Calculations on trigonal Hf2CO2 (space group P-3m1) with G0W0@r²SCAN yield a least direct gap by G0W0 from r2SCAN of 2.82 eV and an excess of the least direct gap over the band gap by G0W0 from r2SCAN of 1.17 eV.
Calculations on tetragonal ZrO2 with G0W0@r²SCAN yield a least direct gap by G0W0 from r2SCAN of 6.15 eV and an excess of the least direct gap over the band gap by G0W0 from r2SCAN of 0.09 eV. As measured, ZrO2 (tetragonal, P42/nmc) has a smallest direct gap of 5.87 eV (film, nanostructure, 5 nm layers in Al2O3 nanolaminate, Al2O3 absorption subtracted, optical transmission and reflection).
Calculations on orthorhombic Li2SiO3 (space group Cmc21) with G0W0@r²SCAN yield a least direct gap by G0W0 from r2SCAN of 9.29 eV and an excess of the least direct gap over the band gap by G0W0 from r2SCAN of 0.36 eV.
With G0W0@r²SCAN, we obtain for zircon-type ScAsO4 (space group I41/amd) a least direct gap by G0W0 from r2SCAN of 6.88 eV and an excess of the least direct gap over the band gap by G0W0 from r2SCAN of 0.00 eV.
With G0W0@r²SCAN, we obtain for hexagonal Sc2O2S (space group P63/mmc) (start: r²SCAN) a least direct gap by G0W0 from r2SCAN of 4.32 eV and an excess of the least direct gap over the band gap by G0W0 from r2SCAN of 0.46 eV.
Calculations on Mg2AlO2(PO4) (space group C2/m) with G0W0@r²SCAN yield a least direct gap by G0W0 from r2SCAN of 7.97 eV and an excess of the least direct gap over the band gap by G0W0 from r2SCAN of 0.01 eV.
With G0W0@r²SCAN, we obtain for zinc blende ZnS (start: r²SCAN) a least direct gap by G0W0 from r2SCAN of 3.73 eV and an excess of the least direct gap over the band gap by G0W0 from r2SCAN of 0.00 eV. When it is measured, the band gap is 3.7 eV (sphalerite, 0 K).
Calculations on orthorhombic AlOBr (space group Pca21) with G0W0@r²SCAN yield a least direct gap by G0W0 from r2SCAN of 6.17 eV and an excess of the least direct gap over the band gap by G0W0 from r2SCAN of 0.00 eV.
With G0W0@r²SCAN, we obtain for ScAlO3 perovskite (space group Pnma) a least direct gap by G0W0 from r2SCAN of 7.82 eV and an excess of the least direct gap over the band gap by G0W0 from r2SCAN of 0.15 eV.
Calculations on MgHg2CdS4 (space group P-4m2) (start: r²SCAN) with G0W0@r²SCAN yield a least direct gap by G0W0 from r2SCAN of 1.17 eV and an excess of the least direct gap over the band gap by G0W0 from r2SCAN of 0.00 eV.
Calculations on orthorhombic Li6Sr3Ta2O11 (space group Pmma) with G0W0@r²SCAN yield a least direct gap by G0W0 from r2SCAN of 6.87 eV and an excess of the least direct gap over the band gap by G0W0 from r2SCAN of 0.13 eV.
Calculations on tetragonal ordered Cd0.5Zn0.5Se (space group P-4m2) (start: r²SCAN) with G0W0@r²SCAN yield a least direct gap by G0W0 from r2SCAN of 2.12 eV and an excess of the least direct gap over the band gap by G0W0 from r2SCAN of 0.00 eV. As measured, Cd0.5Zn0.5Se (alloy, F-43m) has a band gap of 2.1 eV (experimental value quoted from Adachi's 2009 compilation).
With G0W0@r²SCAN, we obtain for monoclinic BaB2O3(OH)2 (space group P2/c) a least direct gap by G0W0 from r2SCAN of 8.01 eV and an excess of the least direct gap over the band gap by G0W0 from r2SCAN of 0.00 eV.
With G0W0@r²SCAN, we obtain for RhOF (space group P21/c) (start: r²SCAN) a least direct gap by G0W0 from r2SCAN of 1.50 eV and an excess of the least direct gap over the band gap by G0W0 from r2SCAN of 0.08 eV.
Calculations on orthorhombic Mg2ZnO3 (space group Immm) with G0W0@r²SCAN yield a least direct gap by G0W0 from r2SCAN of 6.34 eV and an excess of the least direct gap over the band gap by G0W0 from r2SCAN of 0.72 eV.
With G0W0@r²SCAN, we obtain for orthorhombic K2ZnO2 (space group Ibam) (start: r²SCAN) a least direct gap by G0W0 from r2SCAN of 4.50 eV and an excess of the least direct gap over the band gap by G0W0 from r2SCAN of 0.00 eV.
Calculations on orthorhombic SiS2 (space group Ibam) (start: r²SCAN) with G0W0@r²SCAN yield a least direct gap by G0W0 from r2SCAN of 5.60 eV and an excess of the least direct gap over the band gap by G0W0 from r2SCAN of 0.37 eV.
Calculations on monoclinic NaGe2N3 (space group Cc) (start: r²SCAN) with G0W0@r²SCAN yield a least direct gap by G0W0 from r2SCAN of 3.36 eV and an excess of the least direct gap over the band gap by G0W0 from r2SCAN of 0.00 eV.
Calculations on cubic Ba2YTaO6 with G0W0@r²SCAN yield a least direct gap by G0W0 from r2SCAN of 5.53 eV and an excess of the least direct gap over the band gap by G0W0 from r2SCAN of 0.00 eV. When Ba2YTaO6 (Fm-3m) is measured, the band gap is 4.6 eV (powder, diffuse reflectance).
Calculations on SrBeS2 (space group I-42d) with G0W0@r²SCAN yield a least direct gap by G0W0 from r2SCAN of 4.38 eV and an excess of the least direct gap over the band gap by G0W0 from r2SCAN of 0.00 eV.
With G0W0@r²SCAN, we obtain for Zn3S2F2 (space group I-4m2) (start: r²SCAN) a least direct gap by G0W0 from r2SCAN of 4.24 eV and an excess of the least direct gap over the band gap by G0W0 from r2SCAN of 0.00 eV.
Calculations on tetragonal Li2BeO2 (space group I-42d) with G0W0@r²SCAN yield a least direct gap by G0W0 from r2SCAN of 9.05 eV and an excess of the least direct gap over the band gap by G0W0 from r2SCAN of 0.00 eV.
With G0W0@r²SCAN, we obtain for pure-silica chabazite (SiO2) (space group R-3m) (start: r²SCAN) a least direct gap by G0W0 from r2SCAN of 10.11 eV and an excess of the least direct gap over the band gap by G0W0 from r2SCAN of 0.00 eV. As measured, SiO2 (P42/mnm) has an optical gap of 8.75 eV (single crystal, 290 K, optical absorption threshold).
With G0W0@r²SCAN, we obtain for tetragonal HgTh(AsO4)2 (space group I-4) (start: r²SCAN) a least direct gap by G0W0 from r2SCAN of 4.41 eV and an excess of the least direct gap over the band gap by G0W0 from r2SCAN of 0.13 eV.